crystal	symmetry	case	method	remark	result	observed
CdRb₂GeSe₄	I4̄, #82	on the lattice of K2CdGeSe4	TPSSh	-	calculated E_g (direct) 2.518 eV; median of the energy distribution of optical transitions 6.179 eV	-
PBr₂	P1̄, #2	-	PBE0	-	calculated E_g (direct) 3.716 eV	-
In₂BaO₄	P2₁/m, #11	+1.6% biaxial strain in the (100) plane	TPSSh	-	calculated E_g (direct) 3.194 eV	unstrained In2BaO4 (monoclinic, P21/c): band gap 2.8 eV (powder, diffuse reflectance)
elemental chlorine	Cmce, #64	-	HSE06+D3	-	calculated E_g (direct) 4.402 eV	-
Pb₂BaTe₃	P3̄m1, #164	-0.5% biaxial strain in the (0001) plane	DD-r2SCANH	-	calculated E_g (direct) 1.862 eV; median of the energy distribution of optical transitions 3.463 eV	-
C₂₈H₁₆S₂	P2₁/c, #14	at 6 GPa	HSE06+D3(BJ)	doubtful: the cell isn't fully relaxed	calculated E_g (direct) 2.540 eV	-
Pb₃Mg₂S₃Se₂	Imm2, #44	at 4 GPa	r2SCAN meta-GGA	-	calculated E_g (direct) 0.923 eV	-
brannerite-type zinc metavanadate	C2/m, #12	-	HSE12	-	calculated E_g (direct) 4.138 eV	smallest direct gap 2.6 eV (powder, diffuse reflectance)
alpha-selenium(IV) oxide	-	-	r2SCAN+rVV10	-	calculated E_g (direct) 4.207 eV	-
MgAg₂SiO₄	I4̄, #82	at 4 GPa	HSE06 hybrid DFT	-	calculated E_g (direct) 2.829 eV	-
Hg₃Pb₃SeTe₅	Cm, #8	-	HSE06 hybrid DFT	-	calculated E_g (direct) 1.107 eV	-
K₂Cs₄SbP	P6̄m2, #187	-	r2SCAN meta-GGA	-	calculated E_g (direct) 0.643 eV	-
C₈H₁₂S₄	P1̄, #2	-	HSE06+D3	-	calculated E_g (direct) 2.803 eV	-
Ta2O5	Pbam	+2% uniaxial strain along [100], other dimensions held	HSE06@PBE	-	calculated E_g (direct) 4.867 eV	unstrained Ta2O5 (Amm2): band gap 4.0 eV (powder, diffuse reflectance)
MoW₃O₁₂	Pmm2, #25	+1% biaxial strain in the (010) plane	HSE06@PBE	-	calculated E_g (direct) 1.986 eV	-
CCl₂F₃I	Cmce, #64	-2.4% uniaxial strain along [001]	HSE06+D3(BJ)	-	calculated E_g (direct) 3.434 eV; m_h* (harmonic average over directions) 1.385 m_0	-
Sn₅MgO₆	P4mm, #99	at 1.5 GPa	HSE06@PBE	-	calculated E_g (direct) 2.094 eV	-
PtTiS₃Te	P3m1, #156	-	BEEF-vdW	doubtful: the gap is so narrow that the bands may be crossed or inverted	calculated E_g (direct) 0.044 eV	-
rock-salt strontia	-	-	DD-r2SCANH	-	calculated E_g (direct) 5.997 eV	smallest direct gap 5.79 eV (NaCl type, single crystal, 2 K, direct gap at X point)
CrW₂Se₄Te₂	P3m1, #156	-0.75% biaxial strain in the (0001) plane	GW (G0W0@PBE)	-	calculated E_g (direct) 0.941 eV	-
Te₇O₆F₃₀	R3̄, #148	-	DD-r2SCANH	-	calculated E_g (direct) 7.642 eV	-
Ga₄CaO₇	C2/c, #15	+3% shear strain between [100] and [010]	DFT (PBEsol)	-	calculated E_g (direct) 2.661 eV	-
C₄H₅N₃O₂	P1, #1	+3% uniaxial strain along [100], other dimensions held	HSE06+D3	-	calculated E_g (direct) 3.454 eV; m_h* (harmonic average over directions) 1.710 m_0	-
C₂H₆Cd	P2₁/c, #14	-	DD-RSH-CAM	-	calculated E_g (direct) 6.316 eV	-
magnesium tetraboride	Pnma, #62	+1.2% biaxial strain in the (001) plane	HSE06 hybrid DFT	-	calculated E_g (direct) 1.035 eV; m_h* (harmonic average over directions) 0.236 m_0; strain energy per atom 2.459 meV per atom; direction-averaged in-plane stress σ_ip (positive for tension) 3.767 GPa	-
1T-PtS2	P-3m1	-	r2SCAN+D3(BJ)	-	calculated E_g (direct) 1.040 eV	-
SnGe₃O₆	R3, #146	-	HSE06 hybrid DFT	-	calculated E_g (direct) 4.226 eV; m_h* (harmonic average over directions) 0.766 m_0	-
MoV₂O₈	Cmm2, #35	-	DFT (PBEsol)	-	calculated E_g (direct) 1.279 eV	-
PbCsSiO₃F	P6̄m2, #187	-	GW (G0W0@HSE06)	-	calculated E_g (direct) 5.875 eV	-
CdAuAgO₂	C2/c, #15	-	WC	doubtful: the gap is so narrow that the bands may be crossed or inverted	calculated E_g (direct) 0.064 eV	-
caesium auride	Pm3̄m, #221	at 2 GPa	PBE0@PBE	-	calculated E_g (direct) 1.815 eV	-
C₃₈H₂₂	P2₁/c, #14	at 2 GPa	r2SCAN+D3(BJ)	-	calculated E_g (direct) 1.425 eV	-